[PBEsol] MgSc₂In (C2/m): electronic DOS in a window of about ±0.4 eV centered on the Fermi energy = 0.868 states/eV per atom, VRH shear modulus G = 38.72 GPa, E_VRH = 96.60 GPa, isotropic Poisson ratio (VRH) = 0.247, v_L (polycrystal) = 5.141 km s⁻¹, transverse sound velocity v_t of the polycrystalline aggregate = 2.978 km s⁻¹
[r2SCAN+rVV10] NaSrRhF₆ (P312): heat of formation = -2.92 eV per atom
[r²SCAN] Ga₄AlP₃As₂ (R3m): calculated smallest direct gap = 1.663 eV
[PBEsol] CsVCl₆ (F-43m) (remark: doubtful): directionally averaged hole effective mass (harmonic mean) = 2.136 m₀
[PBEsol] RbK₂SnSb₃ (Cm), (010) facet, slab thickness = 4.3 Å: ionization energy = 3.09 eV
[HSE06+BSE] MgGe₂O₅ (C2/c): refractive index at 589 nm including excitonic effects = 1.833
[HSE06] Sc₃Ga₄Ge₂ (P-62m), (10-10) facet, slab thickness = 11.9 Å: calculated energy band gap = 0.00 eV
[r²SCAN] Pb₂Cd₂SnSe₅ (R-3m): CBM effective mass = 0.19 m₀
[r²SCAN] Nb₂Co₈NiAl (P3m1), Fe incorporated on the Co sublattice (FeCo) (site 4 of 4), 1 out of 24: electronic DOS in a window of about ±0.4 eV centered on the Fermi energy = 0.964 states/eV per atom, spin polarisation in the vicinity of the Fermi level = -41.54 %, cell spin magnetic moment = 42.62 μB, highest spin moment of any atom = 2.775 μB
[r²SCAN] CoAgAl2 (I-4m2), (100) surface, 7.3 Å film: average distance from each atom to its closest neighbor = 2.406 Å, separation of the film's two opposite outermost atomic planes = 6.570 Å, minimum nearest-neighbour distance = 2.314 Å
[r²SCAN] Ti₄Ta₂MoWAl₁₆ (Pm) (remark: doubtful: the cells may differ in a second way, such as a distortion that only some of them made, so their differences needn't come from the stated change): volume = 15.6 Å3/atom
[PET-OMat-S (machine-learned potential)] TaWGe (P-62m): heat of formation = -0.12 eV per atom
[PBEsol] TiCo₈ (I4/mmm), (101) facet, slab thickness = 9.5 Å (remark: doubtful): E_surf = 2.95 J/m2
[r²SCAN] YSc3In2N6 (P3m1): lattice constant a = 3.276 Å, lattice constant c = 15.91 Å
[PBEsol] CdZn₃S₄ (Pmn2₁), (100) facet, slab thickness = 9.6 Å: electron affinity (EA) = 3.85 eV
[HISS] Mn₂NiO₈ (P-3), free-standing 2D crystal, 2-layer-thick film: net magnetic moment μ = 0.18 μB/atom
[r²SCAN] Hf₄IrZn₃ (Pmmm), neutral N interstitial (Nᵢ), 32-atom cell, μ_i = μ_i(pure element) (remark: doubtful): E_form = -1.86 eV
[EV93] RbCl₂F (P4/mmm), (110) facet, slab thickness = 14.0 Å: ionization energy = 5.93 eV
[PBEsol] 6H-BaFeO₃ (P6₃/mmc): lattice constant a = 5.575 Å, lattice constant c = 13.56 Å
[r²SCAN] WIr₃ (Pm-3m): lattice constant a = 3.877 Å
[PBEsol] Ti3MoAl2 (P-3m1): calculated energy band gap = 0.00 eV
[HSE06] ZrTi₃N₂ (Amm2), (010) facet, slab thickness = 3.5 Å: calculated energy band gap = 0.00 eV
[HISS] FrVTe₂ (C2/c), (001) facet, slab thickness = 8.5 Å (remark: doubtful: this k-mesh is coarse for a metal): electron affinity (EA) = 3.62 eV
[HSE06] Ga₃P₂As (P3m1): calculated largest energy gap near the Fermi level = 1.739 eV, calculated ε(lowest unoccupied) − ε(highest occupied) = 1.739 eV
[HISS] URuB₄ (Cmmm), (010) facet, slab thickness = 9.3 Å: work function = 3.81 eV
[HSE06] HfV₃O₈ (Cm), neutral vanadium monovacancy (v_{V}) (site 1 of 3), 36-atom supercell: electronic DOS in a window of about ±0.4 eV centered on the Fermi energy = 0.000 states/eV per atom, cell spin magnetic moment = 4 μB, highest spin moment of any atom = 0.840 μB
[r²SCAN] MgTiCu₄ (P4/mmm), neutral Cu monovacancy (VCu) (14-fold site), 24-atom supercell (remark: doubtful): cell spin magnetic moment = 3.405 μB
[HSEsol] Mg₆AgAl (I4/mmm), (100) facet, slab thickness = 11.2 Å: electronic DOS in a window of about ±0.2 eV centered on the Fermi energy = 0.359 states/eV per atom
[HSE06] CaZr5N6 (C2/m), (010) surface, 4.9 Å film (remark: doubtful): work function = 2.83 eV
[r²SCAN] Ge2Si (Pmm2): lattice constant a = 3.951 Å, unit cell dimension b = 3.956 Å, lattice constant c = 16.75 Å
[HSE06@PBE] AgP₂BiSe₆ (R-3): calculated smallest direct gap = 2.019 eV; vs experiment: smallest direct gap 1.67 eV (at 20 K, by thermoreflectance, on a thin flake)
[r²SCAN] Ti₂Co₃Cu₃ (Fmmm) (remark: doubtful: the cell and its end members may not have kept one structure): energy of mixing ΔE_mix (reference states: TiCu₃ and TiCo₃, both in space group Pm-3m) = -58.11 meV atom⁻¹